Computed values

Crystal; Symmetry; Case; Functional; Remark; Workfunction [eV]; experimental value
Au₂CuSn₃; R3̄c; (112̄0) surface plane, 11.1 Å film; r2SCAN+SOC; -; 4.48; -
Sn2GeSi; -; (010) film, about 8 Å thick (on the ordered crystal's own axes), with Pb for the outermost Ge; DFT-r2SCAN; -; 4.08; -
NbSe2; P63/mmc; sheet, 1 layer; DFT (LDA); -; 5.77; NbSe2 (P63/mmc): work function 5.9 eV
CuSnO₂; P4/nmm; (100) surface plane, 7.6 Å film; DFT-PBE; -; 4.58; -
Nb₂AsP; Imm2; (010) surface plane, 6.9 Å film; DFT-PBEsol; -; 4.67; -
ZrSeTe; P3m1; nanosheet, 2 layers; BLYP; doubtful; 4.63; -
VCrMo₂N₄; P3̄m1; (112̄0) surface plane, 4.2 Å film; DFT-PBE; doubtful; 3.96; -
hafnium disulfide (HfS₂); -; Sb dopant on a S site in a sheet, 4.17% Sb; DFT-PBEsol; doubtful; 5.80; -
CoPd₃Ni₂; C2/m; (100) surface plane, 12.8 Å film; DFT (LDA); -; 5.40; -
TiNbCu4; Amm2; (110) surface, 7.7 Å film; DFT-r2SCAN; -; 3.80; -
Mg₂PtSi; -; slab model of the (101̄0) surface, about 7 Å thick (on the ordered crystal's own axes), with In for the outermost Mg; DFT (LDA); -; 4.54; -
ZrTiSi4; F222; (110) surface, 4.2 Å film; DFT-PBEsol; -; 3.60; -
VMoN₂; P6̄m2; (112̄0) surface plane, 5.7 Å film; DFT (LDA); -; 4.29; -
vanadium diselenide (VSe₂); P3̄m1; nanosheet, 2 layers; vdW-DF; -; 5.35; VSe2 (P-3m1): work function 5 eV (film, 1 layer, 300 K, synchrotron photoemission)
LaRu₂P₂; I4/mmm; (101) surface plane, 3.8 Å film; PBE+rVV10L; -; 4.46; -
TaNbSb₂; Imm2; (010) surface plane, 5.6 Å film; DFT-PBE; -; 4.17; -
B1 hafnium nitride; -; (001) surface plane, 15.9 Å film; DFT-PBE; -; 2.30; HfN (Fm-3m): work function 3.7 eV
TiNbRu₂; P4/mmm; (110) surface plane, 8.6 Å film; RPBE; -; 3.97; -
Sn₄Ge₃; C2/m; (001) surface plane, 6.2 Å film; DFT-r2SCAN; -; 4.17; -
marcasite iron ditelluride; Pnnm; (001) surface plane, 3.9 Å film; DFT-r2SCAN; doubtful; 4.80; -
PdNi; R3̄m; (112̄0) surface plane, 5.3 Å film; DFT-PBEsol; -; 4.80; -
yttrium phosphide (YP); Fm3̄m; (001) surface plane, 11.2 Å film; rev-vdW-DF2; -; 4.35; -
D019 Ti3In; P63/mmc; (0001) surface, 7.1 Å film; DFT-PBEsol; -; 4.27; -
CsRb; P4/mmm; (100) surface, 17.4 Å film; DFT-PBE; -; 2.03; -